Simulation summary

Within r2SCAN meta-GGA, SrZr(BO3)2 (space group R-3) is found to have a K0 of 110 GPa.
cesium strontium iron oxide (CsSrFe3O6) (space group Pca21) was studied in r2SCAN+U, where its K0 equals 59 GPa.
Co2Ga2Al (space group P-3m1) was studied in r2SCAN meta-GGA, where its K0 equals 120 GPa.
Within r2SCAN+rVV10, Zn4Sn5Bi6Te (space group F-43m) is found to have a K0 of 43 GPa.
V8WGe (space group R-3m) (no spin) was studied in r2SCAN meta-GGA, where its K0 equals 205 GPa.
titanium gallium boride (Ti3GaB8) (space group P6/mmm) was studied in r2SCAN meta-GGA, where its K0 equals 240 GPa.
Measurements on B6As (R-3m) find a bulk modulus of 150 GPa (powder, 300 K, synchrotron X-ray diffraction in a diamond anvil cell). Within r2SCAN+rVV10, B6As (space group Pmna) is found to have a K0 of 164 GPa.
Within r2SCAN meta-GGA, YFe4Si2 (space group Pnnm) is found to have a K0 of 135 GPa.